Crystal	Space group	Theory	Bulk modulus K [GPa]	expt.
MnSi6V2	C222	r2SCAN	182	-
HfN4Tm3	Cmmm	r2SCAN	213	-
Cu4Pt3Zn	Immm	r2SCAN	197	-
Au11Sr3	Immm	r2SCAN+rVV10	93	-
ordered CdTe0.8Se0.2	P3m1	r2SCAN+rVV10	44	-
Cd6MnO8	Fm-3m	r2SCAN	140	-
OsRhSc2	Fm-3m	r2SCAN	163	-
TiIrGe	Pnma	r2SCAN	205	-
As4Ni4Y3	Immm	r2SCAN	122	-
FeGa11Se30	P1	r2SCAN+rVV10	21	-
KCuHfS3	Cmcm	r2SCAN	45	-
GeMg2N4Sn	Pmn21	r2SCAN+rVV10	150	-
AgCuGa2O4	P-6m2	r2SCAN	167	-
Pt2Sn	I4/mmm	r2SCAN	170	-
Cu3Ni4	I4/mmm	r2SCAN	192	-
α-silver gallium oxide	R-3m	r2SCAN+rVV10	166	bulk modulus 169 GPa (3-layer polytype, powder, synchrotron XRD to 9.7 GPa)
Ca3MnO32P8V4	C2/m	r2SCAN+U	83	-
Sr5InAl5	P-6m2	r2SCAN	36	-
U(C2O4)2·2H2O	C2/c	r2SCAN+rVV10	39	-
rock-salt HfC	Fm-3m	r2SCAN	246	bulk modulus 241 GPa (298 K)
Cu3AsTe4	I-42m	r2SCAN	57	-
As2Ba2Cd	Cmc21	r2SCAN+rVV10	40	-
BaIn	Pm-3m	r2SCAN	23	-
Ba2O9Ta5	P4/mmm	r2SCAN	207	-
Fe8MnNb3	R3m	r2SCAN	171	-
SiZr3	P42/n	PBEsol	122	-
Cd2Ir2O7	Fd-3m	r2SCAN+rVV10	197	-
CeGeSi	I41md	r2SCAN	68	-
YMn2Si2	I4/mmm	r2SCAN	128	-
AlNOZn	Pca21	r2SCAN+rVV10	180	-
AlVMoO7	Pnma	r2SCAN	88	-
BeGa2S4	I-42m	r2SCAN	62	-